Compound & Symmetry & Theory & Remark & Result & lab value \\
\hline
Cs2LiRhBr6 & P-3m1 & r2SCAN+rVV10 & - & magnitude of the Br quadrupole coupling constant 288 MHz; frequency of the uppermost Br NQR line 144 MHz & - \\
Sc6Se5 & C2/m, monoclinic & DFT-HSE06 & - & calculated band gap Eg 0.0 eV & - \\
SrCo2Ga2 & Fddd & DFT-r2SCAN & With all its spins parallel, the crystal lies 43 meV per spin above this order in r2SCAN, which is far less than in the model. So its spins don't follow the model, and none of these values can be relied on & mean combined spin moment of each Co atom and the polarization it induces 0.79 Bohr magnetons & - \\
Bi2Zr2O7 & P21 & DFT-HSE06 & - & calculated band gap Eg 4.4 eV & Bi2Zr2O7 (defect fluorite, Fm-3m): band gap = 2.27 eV (powder, UV-Vis-NIR diffuse reflectance) \\
Rb6CrP4 & P63mc, hexagonal & r2SCAN+rVV10 & - & mean Bader charge on rubidium atoms 0.73 e; mean Bader charge on chromium atoms 0.95 e; mean Bader charge on phosphorus atoms -1.34 e & - \\
RbK2ScI6 & R3, rhombohedral & r2SCAN+rVV10 & - & occupation n_4p per Rb atom 6.0; mean energy of the filled rubidium 4p states measured from the valence band edge -9.71 eV; occupation n_3p per K atom 6.0; mean energy of the filled potassium 3p states measured from the valence band edge -12.60 eV; occupation n_3d per Sc atom 1.6; occupation n_5p per I atom 5.6 & - \\
SnV2Cl6 & C2/m, monoclinic & DFT-HSE06 & - & calculated band gap Eg 2.9 eV & - \\
C8H20Cl3NPd & C2/m, monoclinic & r2SCAN+rVV10 shifted to the HSE06 gap & - & RI (long-wavelength limit) 1.66; ε∞ 2.77; real refractive index (589 nm) 1.69; birefringence Δn at long wavelengths 0.149; double refraction for 589 nm light 0.177; Abbe number (νd) 29 & - \\
Fr(NH3)2NH2 & C2221, orthorhombic & r2SCAN+rVV10 & - & energy above hull (E_hull) 19 meV per atom; volumetric mass density 3.48 g/cc; E_form (SOC) -0.374 eV atom⁻¹ & - \\
RbIrPbH6 & P3m1, trigonal & DFT-r2SCAN & - & occupation n_4p per Rb atom 6.0; mean energy of the filled rubidium 4p states measured from the valence band edge -10.46 eV; occupation n_5d per Ir atom 8.0; mean energy of the filled iridium 5d states measured from the valence band edge -2.18 eV; occupation n_6s per Pb atom 1.9; mean energy of the filled lead 6s states measured from the valence band edge -6.66 eV & - \\
Cs2Mo5O16 & C2/c, monoclinic & DFT-r2SCAN & - & conduction-band effective mass at 2° from the c axis 5.2 m₀; electron effective mass along b 8.1 m₀ & - \\
Sc3Co2Si7 & Cmmm & DFT-r2SCAN & - & Sc 3d PDOS at EF (states/eV/Sc atom) 0.64; Co 3d PDOS at EF (states/eV/Co atom) 0.68; Si 3p PDOS at EF (states/eV/Si atom) 0.25 & - \\